DFT results

Calculations on ordered Ta0.25Nb0.75Sb (C2) with PBE yield a computed energy band gap of 0.00 eV. With r2SCAN+D3(BJ), we obtain for Ga4TeSeS2 (P3m1) a computed energy band gap of 0.82 eV. Calculations on Ge4SSeTe2 (Pm) (+3.38% shear strain between [100] and [010]) with B3LYP yield a computed energy band gap of 1.20 eV. With PBEsol, we obtain for iron digermanide (FeGe2) (Fmmm) (-1% biaxial strain in the (110) plane) (remark: doubtful: the run may have ended in a false, metastable or unconverged electronic or spin state) a DOS within ~0.4 eV of EF of 0.457 states/eV per atom and a maximum spin magnetic moment on a single atom of 1.244 μB. Experimentally, unstrained FeGe2 (I4/mcm) has an ordered moment of 1.2 μB (for Fe).